DFT results

According to PET-OMAD-S+D3(BJ) (machine-learned potential), monoclinic AgCdGaTe3 [Cm] (Cm ordered phase, 57% dissimilar pairs) has a V/N of 30.3 Å^3/atom.
At the rVV10 level, trigonal W2NbSe4Te2 [P3m1] shows an average DOS within approximately ±0.2 eV of the Fermi level of 0.533 states/eV per atom.
At the HSE06+D3 level, hexagonal W2MoSe6 [P-6m2] (P = 1.5 GPa) shows a V/N of 20.0 Å^3/atom.
According to r2SCAN, CrPd5Cu2 [I4/mmm] (remark: not the ground state) has an elastic stiffness coefficient c13 of 154.2 GPa, an elastic stiffness coefficient c33 of 192.4 GPa, an elastic stiffness coefficient c44 of 88.40 GPa, a max. atomic spin moment ms of 3.383 μ_B, a polycrystalline Poisson's ratio ν (Hill average) of 0.354 and an aggregate compressional wave velocity VP of 4.782 km s⁻¹.
According to MACE-MPA-0 (machine-learned potential), Ca2Sc3O6 [C2/m] has an isotropic shear modulus μ (Hill approximation) of 66.94 GPa, a Young's modulus (Voigt–Reuss–Hill average) of 162.6 GPa, a polycrystalline Poisson's ratio ν (Hill average) of 0.215, an aggregate compressional wave velocity VP of 7.240 km s⁻¹, a shear sound speed (polycrystalline) of 4.363 km s⁻¹ and an elastic Debye temperature θD of 605.5 K.
At the PBEsol level, rhombohedral GaBP2 [R3m] shows an incompressibility of 112 GPa.
According to RS-DDH, CClN [I4mm] (at 6 GPa) has a calculated smallest direct gap of 7.325 eV.
At the PBEsol level, monoclinic FePd2Ni [P2/m] shows a V/N of 13.0 Å^3/atom.
According to r2SCAN, hexagonal Cd3PtGa3Ge2 [P-62m] (P = 3 GPa) has a V/N of 18.4 Å^3/atom.
According to r2SCAN+rVV10, orthorhombic ordered Mo0.25W0.75Te2 [Imm2] has a lattice parameter along the a axis of 3.546 Å, a unit-cell parameter b of 28.45 Å, a lattice parameter c of 6.142 Å, a ρ of 8.941 g/cm^3, a mean nearest-neighbour distance of 2.725 Å and a shortest bond length from W to its first coordination sphere of 2.723 Å.
At the PBEsol level, rhombohedral ScInS2 [R3m] shows a V/N of 21.5 Å^3/atom.
At the MS1 level, tetragonal ScFe2Ga4 [I4/mmm] shows an average DOS within approximately ±0.2 eV of the Fermi level of 0.373 states/eV per atom, a spin polarization P close to the Fermi level of -6.54 % and a max. atomic spin moment ms of 1.921 μ_B.
At the PBEsol level, orthorhombic MgCoGaO4 [Imma] shows a V/N of 9.6 Å^3/atom.
At the r2SCAN+rVV10 level, tetragonal ordered Nb0.375Ta0.625 [P4/mmm] (remark: doubtful: it includes the strain energy of another functional's geometry) shows a ΔEf of 0.00 eV per atom.
When unstrained Hf3N4 (I-43d) is measured, the band gap is 1.8 eV (at an unstated temperature, by x-ray absorption and emission). According to r2SCAN, cubic hafnium(IV) nitride ((110) plane strained biaxially by +3%, remaining dimensions unchanged) has a calculated smallest direct gap of 1.424 eV.
At the rev-vdW-DF2 level, orthorhombic Ti2SnMoS8 [Pmm2] shows an average DOS within approximately ±0.4 eV of the Fermi level of 0.557 states/eV per atom.
At the PET-OMat-S (machine-learned potential) level, hexagonal VRuGa [P6_3/mmc] (remark: without LO-TO splitting) shows a maximum zone-center phonon frequency (no LO-TO splitting) of 276 cm^-1.
According to MACE-MPA-0 (machine-learned potential), hexagonal Co3Ni [P6_3/mmc] has a V/N of 10.9 Å^3/atom.
According to rev-vdW-DF2, monoclinic TaMo2S3Se3 [Cm] has an average DOS within approximately ±0.2 eV of the Fermi level of 0.378 states/eV per atom.
At the r2SCAN+rVV10 level, monoclinic Al3AsSeS2 [Cm] shows a lattice parameter along the a axis of 6.396 Å, a unit-cell parameter b of 10.37 Å, a lattice parameter c of 5.370 Å, a ρ of 3.415 g/cm^3, a mean nearest-neighbour distance of 2.309 Å and a β angle of the conventional unit cell of 125.3 degrees.
According to PBEsol, trigonal Sn3Pb3Se5Te [P3m1] has a ρ of 7.428 g/cm^3, a mean nearest-neighbour distance of 3.004 Å, a lattice parameter along the a axis of 4.289 Å, a lattice parameter c of 21.05 Å and an average distance from the Pb site to its 6 nearest neighbors of 3.070 Å.
At the r2SCAN level, trigonal MgYRh2Sn2 [P-3m1] shows an incompressibility of 98 GPa.
Experimentally, SiF4 (I-43m) has a volume of 15.83 Å³/atom (diffraction). According to vdW-DF-C09, monoclinic silicon tetrafluoride [C2/c] has a V/N of 11.7 Å^3/atom.
At the TM level, monoclinic Nb2WTe6 [C2/m] (remark: doubtful: it includes the strain energy of another functional's geometry) shows a ΔEf of -0.38 eV per atom.